DFT results

compound, space group, system, theory, remark, result, expt.
Ru₂B₃, P6₃/mmc, -, r²SCAN, -, bulk modulus 316 GPa, -
BeSiAsP, Cc, -, an optimally tuned hybrid (PBE-based), -, tuned share of exact exchange at short range 26.7 %; spread of the Wannier function that it's tuned on 3.04 Å², -
AgSb3, R-3m, (10-14) surface, r2SCAN+rVV10, -, work function 4.27 eV, -
GdCaO₂, R3̄m, (101̄7) facet, r²SCAN, -, work function 2.92 eV, -
Hf₃Y₅N₈, R3̄m, -, "r2SCAN, harmonic", -, top of the phonon spectrum by r2SCAN 613 cm⁻¹; lowest phonon among the waves that double the cell (negative if imaginary) by r2SCAN 86 cm⁻¹; ratio of the lowest phonon gap's upper edge to its lower by r2SCAN (1 if there is no gap) 1.31, -
V₂MnO₅, Cmcm, -, HSE06, -, computed least direct gap 1.75 eV, -
ordered Cd₀.₅Zn₀.₅S, P4̄m2, "temperature: 300, mass of: S, mass: 79.0", "Boltzmann equation in r2SCAN+rVV10, with S's mass set to 79", -, "share of the lattice thermal conductivity that is tunnelling between modes at 300 K by the Boltzmann equation in r2SCAN, with one element's mass changed 1.00 %; share of the heat-carrying phonons' scattering that is by four-phonon collisions at 300 K by the Boltzmann equation in r2SCAN, with one element's mass changed 16.0 %; free path beyond which half of the heat is carried at 300 K by the Boltzmann equation in r2SCAN, with one element's mass changed 93.1 nm; lattice thermal conductivity along a at 300 K by the Boltzmann equation in r2SCAN, with one element's mass changed 9.55 W/(m K); lattice thermal conductivity along b at 300 K by the Boltzmann equation in r2SCAN, with one element's mass changed 9.55 W/(m K); lattice thermal conductivity along c at 300 K by the Boltzmann equation in r2SCAN, with one element's mass changed 8.24 W/(m K)", -
Sc6O5, C2/m, (20-1) surface, r²SCAN, -, work function 3.05 eV, -
Ga₂Pd, Fm3̄m, -, Boltzmann equation in r2SCAN, -, "share of the lattice thermal conductivity that is tunnelling between modes at 300 K by the Boltzmann equation in r2SCAN 8.41 %; mean width of the phonons, as a share of their frequency, at 300 K by the Boltzmann equation in r2SCAN 5.26 %", -
ordered Ba₀.₅Ca₀.₅O, Pnma, -, r²SCAN, -, bulk modulus 84 GPa, -
lutetium carbodiimide, R32, -, r2SCAN+rVV10, -, volume 15.0 Å³ per atom, "volume 15.16 Å³/atom (293 K, diffraction)"
In₁₂Au₇Ba₂, P6̄, (123̄1) facet, r²SCAN, -, surface energy 0.59 J/m², -
Y6CdTl5, Cmmm, -, r²SCAN, the magnetic order is undecided, largest atomic moment 0.11 μB; magnetisation 0.04 T; size of the spin polarisation at Fermi level 3 %; lead of parallel spins over the best other order 1 meV per magnetic atom, -
Zr₇N₈, P1̄, -, r2SCAN+rVV10, -, least plasma energy over polarisations 3.72 eV; ratio of the second-greatest to the greatest of the three principal plasma energies 0.86; share of sunlight that a flat surface absorbs 43 %; transmittance of daylight through a film 10 nm thick 73 %; plasmonic quality −ε1/ε2 at 633 nm 1.24; reflectance at 633 nm 64 %, -
Dy2Rh3In, P-3m1, -, r²SCAN, -, bulk modulus 135 GPa, -
Pb₃Sr, Pm3̄m, -, r²SCAN, -, bulk modulus 40 GPa, -
Y₄N₃, R3̄m, (0001) facet, r²SCAN, -, surface energy 1.29 J/m², -
Bi₄In₄K₃, C2/m, -, r2SCAN+rVV10, -, volume 34.6 Å³ per atom, -
In₂BaTe₄, Cccm, -, r²SCAN, -, volume 39.0 Å³ per atom, -
BeCdSn2P4, I-4, -, r2SCAN+rVV10, -, net magnetic moment 0.00 μB per atom, -
MnLaSbO₆, P312, -, HSE06, -, computed band gap 4.02 eV, -
MgTl₂SiTe₄, I4̄2m, -, r²SCAN, -, shear modulus 12 GPa; Young's modulus 30 GPa, -
GaY₃S₂, C2/m, (101̄) facet, r²SCAN, -, surface energy 0.77 J/m², -
Y₄SbSe₃, I4/mmm, -, GGA-PBEsol, -, shear modulus 38 GPa; Young's modulus 99 GPa, -